Simulation summary

ilmenite-type zinc metatitanate (temperature: 300, mass of: Zn, mass: 24.3) was studied in Boltzmann equation in r2SCAN, with Zn's mass set to 24.3, where its off-diagonal share of the phonon thermal conductivity at room temperature from r2SCAN Boltzmann transport with one atomic species assigned a different mass equals 8.69 %, its four-phonon contribution to the total scattering rate of heat-carrying phonons at room temperature with one element's mass modified (BTE, r2SCAN) equals 11.0 %, its mean free path Λ_50 at which the normalized cumulative κ_lat reaches 0.5 (r²SCAN BTE, one element's mass modified, T = 300 K) equals 35.7 nm, its κ_ph,a (300 K, r2SCAN BTE, modified mass for one atomic species) equals 7.89 W/(m K), its κ_L along b at room temperature (r2SCAN, phonon BTE, modified mass for one element) equals 7.89 W/(m K) and its κ_L along c at room temperature (r2SCAN BTE, mass of one atomic species changed) equals 6.31 W/(m K).
ZrTi5N4 (C2/m) was studied in r2SCAN, at 300 K with vibrations, where its r2SCAN volume at room temperature including vibrational effects equals 12.01 Å³/atom.
Within HSE06+D3, SbAsSe3 (Pnma) is found to have a computed min. direct gap of 1.51 eV, a ρ of 5.82 g/cm³ and an energy relative to competing phases of 21 meV/atom.
Within r²SCAN, Tb3Pt4Ga7 (C2/m) is found to have an average volume per atom of 18.2 Å³/atom.
RuNi₆Ca₃B₂ (R3̄m, rhombohedral) was studied in r²SCAN, where its shear modulus equals 56 GPa and its elastic modulus equals 145 GPa.
Ti3Mn (Immm) was studied in r²SCAN, where its average volume per atom equals 15.2 Å³/atom.
Within r2SCAN+rVV10, K4MgI6 (Im-3m) is found to have a net magnetic moment μ of 0.00 Bohr magnetons per atom.
Within r2SCAN+rVV10, In₂Na₂GeS₆ (Cc, monoclinic) is found to have a net magnetic moment μ of 0.00 Bohr magnetons per atom.
Within r2SCANh, strontium metaniobate (SrNb₂O₆) (P2₁/c, monoclinic) is found to have a computed bandgap energy of 4.39 eV. When SrNb2O6 (P21/c) is measured, the band gap is 4.18 eV (powder, UV-vis diffuse reflectance absorption edge).
Within r2SCAN+rVV10, the (312̄) surface plane of SbS₂ (C2/m, monoclinic) is found to have a surface energy γ of 0.39 J m⁻².
Within r²SCAN, Al₂Zn₂S₅ (P2₁, monoclinic) is found to have an average volume per atom of 20.8 Å³/atom.
CdNdCsTe₃ (Cmcm, orthorhombic) was studied in HSE06 (remark: 4f levels left out), where its computed min. direct gap equals 2.22 eV and its computed E_g^SOC equals 1.90 eV.
BaCdPF (P4/nmm) was studied in r²SCAN, where its lattice thermal conductivity along the a axis at room temperature from the Boltzmann transport equation with r2SCAN equals 5.07 W/(m K), its lattice contribution to the thermal conductivity along b at room temperature (Boltzmann transport, r2SCAN meta-GGA) equals 5.07 W/(m K), its lattice thermal conductivity κ_L in the c direction at room temperature from the phonon BTE with the r2SCAN functional equals 2.77 W/(m K), its MFP below which phonons contribute 50% of κ_lat at room temperature (r²SCAN, BTE) equals 31.9 nm, its average lattice thermal conductivity κ_L at room temperature without isotope scattering (Boltzmann transport equation, r2SCAN) equals 4.35 W/(m K) and its four-phonon scattering rate of heat-carrying phonons normalized to their total rate at room temperature (Boltzmann equation, r2SCAN functional) equals 9.8 %.
Within r²SCAN, In₄La₃Ge (I4/mcm, tetragonal) is found to have an electrical resistivity of a square nanowire 8 nm wide at room temperature (r2SCAN) of 199.5 uOhm cm.
Within r²SCAN, the (01-18) surface of PrAlO3 (R-3c) is found to have a surface energy γ of 1.72 J m⁻².
Y₂LaGe₄ (Immm, orthorhombic) was studied in r²SCAN, where its ρ equals 6.22 g/cm³, its energy relative to competing phases equals 23 meV/atom, its atomization energy per atom equals 4.83 eV per atom and its D(E_F) equals 0.39 per eV per atom.
The (211) surface plane of CoFe₃ (P4/mmm, tetragonal) was studied in r²SCAN, where its work function φ equals 4.34 eV.
magnesium chromite (MgCr₂O₄) (Fd3̄m, cubic) was studied in Boltzmann equation in r2SCAN+U, where its proportion of κ_lat due to intermode phonon tunnelling at room temperature (Boltzmann transport, r²SCAN+U) equals 1.27 % and its average frequency-normalised phonon broadening at room temperature at the r2SCAN+U level equals 0.4 %.
Within HSE06, β-SrGeP₂O₈ is found to have a computed bandgap energy of 6.45 eV.
GeMo₂O₈ (P2/c, monoclinic) was studied in r²SCAN, where its shear modulus equals 68 GPa and its elastic modulus equals 174 GPa.
Within r2SCAN+rVV10, the (101̄4) surface plane of SnPbTeSe (R3m, rhombohedral) is found to have a surface energy γ of 0.35 J m⁻².
Within r2SCAN+rVV10, Rh₂NiSe₄ (C2/m, monoclinic) is found to have an average volume per atom of 18.0 Å³/atom. In experiments on it, the volume is 17.74 Å³/atom (diffraction).
Within r²SCAN, the (001) surface of NaInSn2 (P212121) is found to have an ionization potential (IP) of 3.89 eV.
The (110) surface plane of Ruddlesden-Popper strontium orthotitanate (I4/mmm, tetragonal) was studied in r²SCAN, where its surface energy γ equals 1.00 J m⁻².
Within r2SCAN+D4, TiTeS (P2₁/m, monoclinic) is found to have an E_f of -1.18 eV per atom.
The (110) surface plane of Fe₆MnGe (Cmmm, orthorhombic) was studied in r²SCAN, where its surface energy γ equals 2.15 J m⁻².
cadmium cyanamide (CdCN₂) (R3̄m, rhombohedral) was studied in HSE06, where its BTE-calculated a-axis lattice thermal conductivity κ_L at room temperature at the HSE06 level equals 3.91 W/(m K), its κ_ph,b (300 K, HSE06 BTE) equals 3.91 W/(m K), its BTE-predicted c-direction phonon thermal conductivity κ_ph at room temperature in HSE06 equals 6.31 W/(m K), its phonon MFP at 50% of cumulative κ_L at room temperature from the HSE06 Boltzmann transport equation equals 24.7 nm, its average isotopically pure lattice thermal conductivity at room temperature (BTE, HSE06) equals 4.73 W/(m K) and its relative weight of the four-phonon channel in the scattering of phonons that carry heat, from HSE06-based Boltzmann transport at room temperature equals 21.1 %.
MnMg₂F₆ (P4₂/mnm, tetragonal) (temperature: 300, grain: 20) was studied in r2SCAN+U+rVV10, where its Γ_4ph/Γ_total of heat-carrying phonons at room temperature (r2SCAN+U, BTE) equals 10.4 % and its phonon mean free path at 50% cumulative lattice thermal conductivity at room temperature (BTE, r2SCAN+U) equals 15.7 nm.
Zr6CoGa2 (P-62m) was studied in r2SCAN, for the best-conducting or the mean polarisation (remark: above a zero of ε1 at 3.21 eV that is too damped to count), where its lowest plasmon energy for the electric field along the most conductive direction or averaged over directions equals 16.82 eV.
TmCsS₂ (R3̄m, rhombohedral) was studied in rev-vdW-DF2, where its ρ equals 5.48 g/cm³ and its energy relative to competing phases equals -89 meV/atom.
SnPd₂K₂ (P3̄m1, trigonal) was studied in r2SCAN+rVV10, where its E_f equals -0.31 eV per atom.
The (101) surface of Pt8Si2B (C2/m) was studied in r²SCAN, where its work function φ equals 5.16 eV.